formula & space group & system & measured & theory & volume [Å³/atom] \\
\hline
Al₆As₅Sb & No. 156 & - & - & r2SCAN+D3(BJ) & 23.6 \\
Ag₃Ni₅Sn₄Zr₄ & No. 215 & - & - & PET-OMat-S (machine-learned potential) & 17.2 \\
Bi₉Cd₄Sr₉ & No. 55 & (010) in-plane biaxial strain of +2% & - & MACE-MPA-0 (machine-learned potential) & 36.5 \\
C12H12N2Te2 & P-1 & at 2 GPa & C12H12N2Te2 (P-1) at ambient pressure: volume 11.63 Å³/atom (93 K, diffraction) & rVV10 & 10.1 \\
rock-salt InAs & Fm-3m & - & InAs (F-43m): volume 27.79 Å³/atom (diffraction) & GFN1-xTB (tight binding) & 19.5 \\
GeMg₃S₂Se₂ & No. 65 & - & - & DFT-PBEsol & 19.4 \\
CH4N2S & Pmc21 & - & - & MACE-MPA-0+D3(BJ) (machine-learned potential) & 10.7 \\
ZrGa2-type Al₂Ti & - & (100) in-plane biaxial strain of +0.75% & unstrained Al2Ti (Cmmm): volume 16.09 Å³/atom (diffraction) & DFT-r2SCAN & 15.9 \\
AgCo₂Cu₄Ni & No. 25 & - & - & MACE-MPA-0 (machine-learned potential) & 12.4 \\
CeCu₄In₂Y & No. 123 & - & - & DFT-PBEsol & 17.9 \\
distorted 1T-NbTe₂ & - & uniaxial [010] strain of +2.25% & unstrained NbTe2 (C2/m): volume 26.20 Å³/atom (diffraction) & DFT-r2SCAN & 27.8 \\
Au₆NbZn & No. 123 & - & - & DFT-r2SCAN & 17.4 \\
Ga₈P₇Sb & No. 121 & (001) in-plane biaxial strain of -1.6% & - & PET-OMAD-S (machine-learned potential) & 20.6 \\
Rn & Fm-3m & started as R-3m & - & rVV10 & 58.9 \\
Al₄FeSc₂Si₂ & No. 139 & - & - & DFT-r2SCAN & 16.5 \\
Al₂C₂Cr₃Mo & No. 156 & - & - & DFT-HSE06 & 11.3 \\